| compound | space group | system | lab value | functional | remark | result |
|---|---|---|---|---|---|---|
| Pt2S2Se4Zr | No. 12 | - | - | rVV10 | doubtful | electron band mass 0.60 m_e |
| HfO2 | P42/nmc | +2% uniaxial strain along [110], other dimensions held | - | r²SCAN | - | E_strain 6.794 meV/atom; uniaxial stress (+ tensile, − compressive) 9.683 GPa |
| GeO6Sc2Zn | No. 146 | - | - | HISS+SOC | - | lowest q = 0 optical phonon frequency ν_opt (minus sign if imaginary) 96.98 cm⁻¹ |
| CuGaSe2 | No. 156 | - | CuGaSe2 (I-42d): volume 21.76 Å³/atom (293 K, diffraction) | HSEsol | - | volume 21.6 Å^3/atom |